Simulation summary

With r²SCAN, we obtain for Pd3Cu2AuIn6 [R-3] a volume of 20.2 Å³/atom.
With r²SCAN, we obtain for Cs2SrMgI2Br4 [I4/mmm] (on the lattice of Cs2CaMgI2Br4) a calculated smallest direct gap of 4.717 eV.
With rVV10, we obtain for SeTe3Zr4 [I4mm, tetragonal] a density of states within about 0.4 eV of the Fermi level of 0.649 states/eV per atom, a shear modulus (Hill average) of 32.33 GPa, a Young's modulus (Hill average) of 79.06 GPa, a highest zone-centre vibration of the computed cell of 203.8 cm⁻¹, an energy of mixing from ZrTe and ZrSe in the P4/nmm structure of 12.76 meV/atom and a Poisson's ratio (Hill average) of 0.223.
Calculations on CHfInSc2 [P4/mmm, tetragonal] with HSE yield a density of states within about 0.4 eV of the Fermi level of 0.329 states/eV per atom.
Calculations on K2Na2OSe [P4mm, tetragonal] ((100)-plane biaxial strain: -0.8%) with mBEEF yield a calculated band gap of 2.63 eV.
With r²SCAN, we obtain for Be5SSe4 [R3m, rhombohedral] a lowest optical phonon at the zone centre (negative if imaginary) of 69.53 cm⁻¹, a mean electronic relative permittivity of 5.449, a long-wavelength refractive index (mean over directions) of 2.334 and a birefringence (extraordinary less ordinary index) of -0.003.
With PBEsol+SOC, we obtain for S6TiVZr [P3m1, trigonal] a magnetic moment of 0.11 μB/atom.
With GGA-PBEsol, we obtain for GeSi [R-3m, rhombohedral] a lowest optical phonon at the zone centre (negative if imaginary) of 54.30 cm⁻¹.
With r²SCAN+D3(BJ)-ATM, we obtain for CuNaSe [Cmcm, orthorhombic] (remark: without LO-TO splitting) a highest zone-center phonon of 314 cm-1.
With GGA-PBEsol, we obtain for Ge3HfO8 [Cmmm, orthorhombic] a lowest optical phonon at the zone centre (negative if imaginary) of 74.12 cm⁻¹, a mean lattice thermal conductivity at 300 K of 13.07 W/(m K) and a mean lattice thermal conductivity at 300 K with a single isotope of each element of 13.27 W/(m K).
Calculations on β-N4Si3 (under +2.25% shear between [0001] and [1-100]) with r²SCAN yield a calculated smallest direct gap of 5.207 eV. Experimentally, unstrained N4Si3 (cubic spinel, Fd-3m) has a band gap of 4.8 eV (powder, soft X-ray absorption and emission spectroscopy).
With HSE, we obtain for InN4Sc3 [I4/mmm, tetragonal] (uniaxially strained by -2% along [001]) a calculated smallest direct gap of 1.781 eV.
With r²SCAN, we obtain for CaMnP2Rh [I-4m2, tetragonal] (uniaxially strained by -1% along [100]) a volume of 15.4 Å³/atom.
Calculations on As2Ba3O8 [R-3m, rhombohedral] (in the Ba3Ta2O8 lattice) with HSE06+BSE yield a binding energy of the lowest direct exciton of 1.047 eV and a refractive index at 589 nm with excitons of 1.882.
With rVV10, we obtain for SSe3Sn3Te2 [P3m1, trigonal] (remark: without LO-TO splitting) a highest zone-center phonon of 258 cm-1.
Calculations on CSi3 [P-4m2, tetragonal] ((001)-plane biaxial strain: +0.8%) with GGA-PBEsol (remark: doubtful) yield a Drude plasma energy (mean over directions) of 1.855 eV, a Drude plasma energy (along c) of 1.508 eV, a resistivity times mean free path, ρλ (mean over directions) of 67.27 10⁻¹⁶ Ω m² and a resistivity times mean free path, ρλ (along c) of 99.45 10⁻¹⁶ Ω m².